According to r2SCAN, K2Ba2Te2O9 (space group P63/mmc) has a formation enthalpy of -2.0 eV atom⁻¹.

According to r²SCAN+U, NiZn2SeO6 (space group #146) has a formation enthalpy of -1.2 eV atom⁻¹.

At the r²SCANh level, GaLaTe2 (space group #63) shows a formation enthalpy of -1.3 eV atom⁻¹.

At the r2SCAN level, SrMg9Cu3 (space group C2/m) shows a formation enthalpy of 0.0 eV atom⁻¹.

When NdAlO3 (R-3c) is measured, the formation enthalpy is -1794.1 kJ/mol (perovskite, 298 K). According to r2SCAN, neodymium aluminate perovskite (space group #167) has a formation enthalpy of -3.6 eV atom⁻¹.

According to r2SCAN, Sc2Ge3O9 (space group #193) has a formation enthalpy of -2.4 eV atom⁻¹.

According to r²SCAN+rVV10, LaYO4 (space group #8) has a formation enthalpy of -3.2 eV atom⁻¹.

According to r2SCAN, Y5Te2 (space group #15) has a formation enthalpy of -0.8 eV atom⁻¹.

When KTaO3 (Pm-3m) is measured, the formation enthalpy is -1408 kJ/mol, or -2.919 eV/atom (perovskite, powder, calorimetry). According to r²SCAN+rVV10, KTaO3 (space group Pm-3m) has a formation enthalpy of -3.0 eV atom⁻¹.

According to r2SCAN, Zn3LaAs3 (space group #62) has a formation enthalpy of -0.7 eV atom⁻¹.

According to r2SCAN, Sn3ZnBa2 (space group #69) has a formation enthalpy of -0.6 eV atom⁻¹.

According to r2SCAN, Ga3Rh4La2 (space group #64) has a formation enthalpy of -0.9 eV atom⁻¹.

According to r2SCAN, InSbO3 (space group Pna21) has a formation enthalpy of -1.5 eV atom⁻¹.

According to HSE06, V8AuCa7O16 (space group #12) has a formation enthalpy of -2.6 eV atom⁻¹.

According to HSE06+D3, Sc2TeSe2 (space group Immm) has a formation enthalpy of -1.8 eV atom⁻¹.

Experimentally, GeTe (R3m) has a formation enthalpy of -33.4 kJ/mol (298 K). According to r2SCAN, α-GeTe (space group R3m) has a formation enthalpy of 0.0 eV atom⁻¹.

At the r2SCAN level, AgSc3 (space group #74) shows a formation enthalpy of -0.1 eV atom⁻¹.

At the r²SCAN+rVV10 level, Be2ZnS3 (space group #43) shows a formation enthalpy of -1.1 eV atom⁻¹.

In experiments on MnAl2O4 (Fd-3m), the formation enthalpy is -501.4 kcal/mol (spinel, 298 K). At the r²SCAN+U+rVV10 level, manganese aluminate spinel shows a formation enthalpy of -3.0 eV atom⁻¹.

According to r²SCAN+rVV10, Ag8Hg16In7TcSe32 (space group P1) has a formation enthalpy of -0.3 eV atom⁻¹.

According to r2SCAN, LTT CoLa2O4 has a formation enthalpy of -2.9 eV atom⁻¹.

At the r2SCAN level, WSiO5 (space group #85) shows a formation enthalpy of -2.6 eV atom⁻¹.

At the r2SCAN level, La2O (space group #123) shows a formation enthalpy of -2.0 eV atom⁻¹.

According to r2SCAN, Ti8Al7MnN16 (space group #2) has a formation enthalpy of -1.5 eV atom⁻¹.